First-principles data

Q: What does r2SCANh give for RbLuW2O8 (P-3m1)?
A: The calculated least direct gap is 6.14 eV, the calculated band gap with spin-orbit coupling is 5.96 eV, the density is 5.39 g/cm³ and the energy above competing phases is 37 meV/atom.

Q: What does r2SCAN+rVV10 give for HfCl2 (R3m)?
A: The formation energy is -1.87 eV per atom.

Task: estimate the HSEsol result for AgBr2 (C2/m).
Answer: formation energy -0.25 eV per atom

Task: estimate the r2SCAN+rVV10 result for LiAgO2 (C2/m).
Answer: formation energy -0.89 eV per atom

Q: What does r2SCANh give for ZnBeGe2N4 (P-42m)?
A: The net magnetic moment is 0.00 μB per atom.

Task: estimate the HSE06 result for SnGeS3 (P21/c).
Answer: calculated least direct gap 2.34 eV
When it is measured, the band gap is 2.23 eV.

Task: estimate the PBE result for NbMoC2 (P63/mmc).
Answer: formation energy -0.23 eV per atom

Q: What does HSE06 give for Sc3SBr7 (P3m1)?
A: The calculated least direct gap is 3.65 eV.

Q: What does PBE0 give for tetragonal BaWO4?
A: The volume is 16.9 Å³ per atom.

Task: estimate the HSE06 result for CsMgNbO4 (F-43m).
Answer: calculated band gap 5.57 eV

Task: estimate the the learned potential PET-MAD, at its own relaxed structure and not DFT's result for BiCuSe2 (Pmc21).
Answer: volume, as a learned potential alone relaxes it 26.16 Å³ per atom, formation energy, as a learned potential alone relaxes it -0.252 eV per atom and energy above rivals, as a learned potential alone relaxes it 81 meV per atom

Task: estimate the PBEsol+U+V (U and V by linear response) result for CoSiF6 (P312).
Answer: largest moment of an atom by PBEsol+U+V 2.66 μB

Q: What does HSE06 give for B4PS3 (P2/m)?
A: The net magnetic moment is 0.00 μB per atom.

Task: estimate the HSE06 result for KCuMn2F6 (R32).
Answer: calculated least direct gap 3.28 eV

Task: estimate the HSE06 result for Cs2(O2)(OH)·H2O (P1).
Answer: calculated band gap 2.62 eV

Q: What does PBE give for cubic antiperovskite Ba3SnO?
A: The formation energy is -1.43 eV per atom.